First-principles data

With PBEsol, we obtain for layered TiLiO2 (R-3m) (-0.8% uniaxial strain along [1-100]) a lattice parameter a of 2.862 angstrom, a c-axis lattice parameter of 14.84 angstrom, a crystallographic density Dx of 4.088 g/cm^3, an average nearest-neighbor distance of 2.048 angstrom, a shortest O nearest-neighbour distance of 2.035 angstrom and a largest O–ligand distance in the first coordination shell of 2.103 angstrom. As measured, unstrained TiLiO2 (Fm-3m) has a density of 3.8 g/cm³ (powder, cubic, disordered Li and Ti).
With rVV10, we obtain for Ni11Ge2Te4 (P4mm) (at 8 GPa) a relative volume variation of -7.884 %.
Calculations on NbVO4 (Cmmm) with HSE06 yield a theoretical band gap Eg of 0.00 eV.
With MACE-MPA-0 (machine-learned potential), we obtain for TlSe-type thallium indium sulfide a heat of formation of -0.53 eV atom⁻¹.
Calculations on FeSrCO2 (P4/mmm) (-1.5% uniaxial strain along [001]) with revTPSS yield a net magnetic moment μ of 0.34 μB per atom.
With PBE+D3(BJ), we obtain for antimony tritelluride (R-3m) (+3% uniaxial strain along [11-20]) (remark: without LO-TO splitting) a highest-frequency Γ mode without LO–TO splitting of 163 cm-1. As measured, unstrained Sb2Te3 (rhombohedral, R-3m) has a highest zone-centre phonon of 165 cm⁻¹ (Raman spectroscopy).
Calculations on CuPt-ordered In0.5Ga0.5As with PBEsol (remark: without LO-TO splitting) yield a highest-frequency Γ mode without LO–TO splitting of 246 cm-1.
Calculations on ZnMgSiO4 (I212121) (+0.5% uniaxial strain along [010]) with PBEsol yield a largest Si–ligand distance in the first coordination shell of 1.651 angstrom and an average Poisson strain of -0.169 %.
With PBEsol, we obtain for KBr2Cl (P4/mmm) (remark: doubtful) a direction-averaged hole mass mh (harmonic mean) of 2.043 m_e.
With GW (G₀W₀@LDA), we obtain for GaSrGeH (P3m1) (+2% biaxial strain in the (10-10) plane) (remark: doubtful: the step to a band edge, which was taken from another method's bands, may not hold here) a theoretical band gap Eg of 0.46 eV.
With Stillinger-Weber (force field), we obtain for ZnCdSSe (P3m1) (+3.6% uniaxial strain along [0001]) a lowest optical phonon frequency at Γ (imaginary shown as negative) of 92.45 cm-1.
Calculations on ordered Cd0.5Zn0.5O (P3m1) (+2% biaxial strain in the (0001) plane) with PBE (remark: without LO-TO splitting) yield a highest-frequency Γ mode without LO–TO splitting of 492 cm-1.
Calculations on LaNi3Pb2 (P6/mmm) with PET-OMat-S (machine-learned potential) yield an elastic stiffness constant C44 of 32.76 GPa.
Calculations on Ni2MnGe2 (Cmcm) (-2% biaxial strain in the (100) plane) with LDA (remark: doubtful) yield a density of electronic states g(E) within roughly 0.2 eV on either side of the Fermi level of 1.444 states/eV per atom, a ΔE vs. the undeformed cell of 7.045 meV per atom and an average in-plane normal stress (+ tensile, − compressive) of -4.417 GPa.
Calculations on Bi8Te9 (R-3m) with PBEsol+D3(BJ) yield a theoretical band gap Eg of 0.00 eV.
With PBEsol, we obtain for Al2NiTa (I4/mmm) (at 3 GPa) a theoretical band gap Eg of 0.00 eV.
With AM05, we obtain for η2-CuAl (C2/m) (+2.4% biaxial strain in the (100) plane, other dimensions held) a density of electronic states g(E) within roughly 0.2 eV on either side of the Fermi level of 0.224 states/eV per atom.
With PBEsol, we obtain for ordered NiGe0.5Si0.5 (P21/m) a volume of 12.5 Å^3/atom.
With PBE, we obtain for TaSbS5 (I4mm) a volume of 34.6 Å^3/atom.
With r²SCAN, we obtain for MnV3Cu4O8 (R-3m) a maximum site-projected spin moment of 4.230 Bohr magnetons.
With r²SCAN, we obtain for Al2YLuO6 (R32) (at 6 GPa) a volume of 9.7 Å^3/atom.
Calculations on TiMgS3 (P1) with r²SCAN yield a volume of 20.0 Å^3/atom.
Calculations on Ni3PtSi4 (Pm) with PBE yield a volume of 13.0 Å^3/atom.
With PBE+U, we obtain for HfWNb2O8 (C2/m) a density of electronic states g(E) within roughly 0.4 eV on either side of the Fermi level of 0.529 states/eV per atom.